CaO was studied in vdW-DF2, where its a equals 4.877 Å. In experiments on it, a = 4.8 Å (sodium chloride structure, 298 K).
Ba$_4$B$_{11}$O$_{20}$F in Cmc2$_1$ was studied in vdW-DF-cx, where its a equals 18.877 Å, its cell length b equals 10.662 Å and its cell length c equals 8.610 Å. Experimentally, it has a = 18.811, b = 10.715, c = 8.603 Å (296 K, diffraction, on the paper's own axes).
zircon-type ZrSiO$_4$ was studied in vdW-DF2, where its a equals 6.735 Å and its cell length c equals 6.123 Å. In experiments on it, a = 6.59, c = 5.99 Å (zircon).
Sc$_3$CrO$_6$ in R$\bar{3}$ was studied in rVV10, where its a equals 8.853 Å and its cell length c equals 10.295 Å. When it is measured, a = 8.82, c = 10.22 Å.
CuP$_2$ in P2$_1$/c was studied in MS2, where its a equals 5.761 Å, its cell length b equals 4.772 Å, its cell length c equals 7.462 Å and its β angle equals 112.72 degrees. Measurements on it find a = 5.8, b = 4.806, c = 7.526 Å (X-ray diffraction, on the paper's own axes).
Within BLYP, C15 NbCr$_2$ in Fd$\bar{3}$m is found to have an a of 7.019 Å. As measured, NbCr2 (Fd-3m) has a = 6.971 Å (MgCu2 type).
beta-LiAl in Fd$\bar{3}$m was studied in r2SCAN, where its a equals 6.343 Å. Experimentally, it has a = 6.36 Å (B32 (NaTl type)).
Within PBEsol, NaBa2Cu3S5 in C2/m is found to have an a of 16.308 Å, a cell length b of 5.449 Å, a cell length c of 10.247 Å and a β angle of 98.47 degrees.
GdCd$_4$O(BO$_3$)$_3$ in Cm was studied in PBE, where its a equals 8.025 Å, its cell length b equals 15.928 Å, its cell length c equals 3.565 Å and its β angle equals 100.33 degrees.
δ-YH$_2$ was studied in LDA, where its a equals 5.114 Å. Experiment gives it a = 5.205 Å (CaF2 type).
D8₈ Mn$_5$Si$_3$ was studied in RPBE, where its a equals 6.966 Å and its cell length c equals 4.842 Å. In the lab, Mn5Si3 (P63/mcm) shows a = 6.91, c = 4.814 Å (Mn5Si3 type).
Within vdW-DF3-opt2, SnGeS3 in P21/c is found to have an a of 7.208 Å, a cell length b of 10.070 Å, a cell length c of 6.890 Å and a β angle of 105.08 degrees. In the lab, SnGeS3 (P21/c) shows b = 10.22, c = 6.873 Å (on the paper's own axes).
In4Te3 in Pnnm was studied in HSE06, where its a equals 13.126 Å, its cell length b equals 15.170 Å and its cell length c equals 4.578 Å. Measurements on it find a = 12.749 Å (single crystal, single-crystal X-ray diffraction, on the paper's own axes).
Cs in Im-3m was studied in r²SCANh, where its a equals 6.276 Å. Experimentally, it has a = 6.045 Å.
filled skutterudite PrFe$_4$P$_{12}$ was studied in r²SCAN+D4, where its a equals 7.772 Å. As measured, PrFe4P12 (Im-3) has a = 7.813 Å (diffraction).
Within MS2, InSb is found to have an a of 6.541 Å. In the lab, it shows a = 6.48 Å (300 K).